DFT results

At the r2SCAN+SOC level, C2PtSi2Sn (Imm2) (+1% axial strain in the [100] direction) (remark: doubtful) shows a D(E) averaged from about 0.2 eV below to about 0.2 eV above E_F of 0.134 states/eV per atom. According to PET-OMat-S (machine-learned potential), C3Ge3HfNb5 (P3m1) (remark: without LO-TO splitting) has a maximum zone-center phonon frequency (no LO-TO splitting) of 651 cm^-1. According to GGA-PBE, double perovskite BiCs2I6Na (+1.5% isotropic strain within the (111) plane) has a volume of 50 Å³/atom. At the PET-OMat-S (machine-learned potential) level, CoCuNi (P3m1) shows an E_f of 0.1 eV/atom. At the HSE level, Li6MgO4 (P6_3mc) shows a computed band-gap energy of 5.9 eV. According to MACE-MPA-0 (machine-learned potential), Ba2HfO9SrTi2 (Cmmm) (+1% isotropic strain within the (001) plane) has a volume of 14 Å³/atom. According to PET-OMat-S (machine-learned potential), Sb3ScSeTe2 (R3m) (-3% isotropic strain within the (10-10) plane) has a strain energy of 6.233 meV per atom and a mean in-plane stress σ_∥ (positive = tensile) of -1.086 GPa. According to GGA-PBEsol, CrMoN6Ti4 (C2/m) (+3.6% axial strain in the [100] direction) has a longest Mo–neighbour distance in the first coordination sphere of 2.203 Å and an average Poisson strain of -1.000 %. At the GGA-PBE level, Sr2NbSnO6 (P4/mmm) shows a volume of 15 Å³/atom. As measured, unstrained KAlSiO4 (P31c) has a volume of 14.32 Å³/atom (diffraction). According to AM05, KAlSiO4 (P31c) (-1% biaxial strain in the (0001) plane) has a volume of 14 Å³/atom. At the PET-MAD-S 1.6 (machine-learned potential) level, InN2Sc (P4/mmm) shows an incompressibility of 196 GPa. At the GGA-PBEsol level, Co2O6SrZr (P4/mmm) (pressurized to 12 GPa) shows a volume of 10 Å³/atom.